Calculated properties

Task: estimate the r²SCAN+rVV10 result for monoclinic LiOH·2H$_{2}$O (Pm).
Answer: calculated bandgap energy 5.09 eV

Task: estimate the an optimally tuned hybrid with spin-orbit coupling result for orthorhombic K$_{5}$Th$_{2}$F$_{13}$ (Amm2).
Answer: calculated bandgap energy 11.19 eV

Task: estimate the r²SCAN+U+rVV10 result for Mn4NBr5 (P-1).
Answer: calculated bandgap energy 2.74 eV

Q: What does PBE give for monoclinic Cr$_{3}$Hf$_{2}$Ta$_{2}$O$_{12}$ (C2/m)?
A: The calculated bandgap energy is 0.73 eV.

Task: estimate the r²SCAN+rVV10 result for Cu2BeSiTe4 (I-4).
Answer: calculated bandgap energy 0.82 eV

Task: estimate the HSE06 result for Ba5In4Te4S7 (Imm2).
Answer: calculated bandgap energy 2.00 eV
Experimentally, it has a band gap of 2.13 eV (optical absorption edge).

Task: estimate the HSE06 result for monoclinic ScUO$_{4}$ (P2/c).
Answer: calculated bandgap energy 3.40 eV

Task: estimate the r²SCAN result for rhombohedral CeZr$_{3}$NbN$_{5}$ (R3m).
Answer: calculated bandgap energy 0.00 eV

Q: What does HSE06 give for tetragonal SrMg$_{2}$P$_{2}$ (I4/mmm)?
A: The calculated bandgap energy is 1.26 eV.

Q: What does HSE06 give for cubic ordered CsBa$_{0.5}$Ca$_{0.5}$Cl$_{3}$ (Fm$\bar{3}$m)?
A: The calculated bandgap energy is 6.26 eV.

Task: estimate the HSE06 result for chalcopyrite CuAlS$_{2}$.
Answer: calculated bandgap energy 3.17 eV
When it is measured, the band gap is 3.5 eV (chalcopyrite, direct).

Q: What does HSE06 give for tetragonal Rb$_{2}$LiScSb$_{2}$ (P$\bar{4}$m2)?
A: The calculated bandgap energy is 1.86 eV.

Q: What does r²SCAN give for hexagonal Ga$_{3}$O$_{3}$(BO$_{3}$) (P6$_{3}$/m)?
A: The calculated bandgap energy is 3.99 eV.

Q: What does HSE06 give for orthorhombic Rb$_{2}$PdSb$_{2}$ (Cmcm)?
A: The calculated bandgap energy is 1.27 eV.

Q: What does HSE06 give for AlBO3 (P21/c)?
A: The calculated bandgap energy is 8.36 eV.

Q: What does DD-r²SCANH with spin-orbit coupling give for AgReO4 (I41/amd)?
A: The calculated bandgap energy is 5.40 eV.

Task: estimate the PBE result for Lu6Ni2Sn (Immm).
Answer: calculated bandgap energy 0.00 eV

Q: What does HSE06 give for InAl3P4 (Pm)?
A: The calculated bandgap energy is 2.28 eV.

Task: estimate the PBE0 result for wurtzite LiF.
Answer: calculated bandgap energy 10.72 eV
When LiF (Fm-3m) is measured, the band gap is 14.0 eV (approximate value).

Q: What does HSE06 give for I<sub>4</sub>STaTl (No. 5)?
A: The calculated bandgap energy is 1.85 eV.

Task: estimate the r²SCANh result for monoclinic LiB$_{3}$O$_{5}$ (Cm).
Answer: calculated bandgap energy 5.75 eV
Experiment gives LiB3O5 (Pna21) a band gap of 7.75 eV (298 K, direct).

Task: estimate the r²SCAN+rVV10 result for orthorhombic PbLuO$_{2}$F (Pnma).
Answer: calculated bandgap energy 1.62 eV

Task: estimate the HSE06 result for Ba2SrZrO5 (Imm2).
Answer: calculated bandgap energy 4.34 eV

Q: What does HSE06 give for orthorhombic BaCuScTe$_{3}$ (Cmcm)?
A: The calculated bandgap energy is 0.92 eV.

Task: estimate the PBE result for KV2O4 (P21/m).
Answer: calculated bandgap energy 0.00 eV

Q: What does HSE06 give for hexagonal ScHSe (P$\bar{6}$m2)?
A: The calculated bandgap energy is 1.48 eV.

Q: What does HSE06 give for tetragonal ReAlSi (I4mm)?
A: The calculated bandgap energy is 0.79 eV.

Task: estimate the r²SCAN result for orthorhombic ScTi$_{3}$B$_{5}$O (Cmcm).
Answer: calculated bandgap energy 0.00 eV

Task: estimate the r²SCAN+rVV10 result for BeB2O4 (C2/c).
Answer: calculated bandgap energy 7.23 eV

Q: What does HSE06 give for tetragonal VBO$_{4}$ (I$\bar{4}$)?
A: The calculated bandgap energy is 4.50 eV.

Q: What does HSE06 give for orthorhombic Cs$_{2}$MgI$_{4}$ (Ama2)?
A: The calculated bandgap energy is 4.91 eV.

Task: estimate the HSE06 result for rhombohedral NaTlCl$_{2}$ (R$\bar{3}$m).
Answer: calculated bandgap energy 3.82 eV